Simulation summary

compound	space group	theory	result	measured
pseudo-hollandite TlCr₅Se₈	-	revPBE	atomic volume 23 A^3/atom	volume 20.76 Å³/atom (diffraction)
K3Ta2AsSe11	Cc	HSE	ΔHf -0.8 eV atom⁻¹	-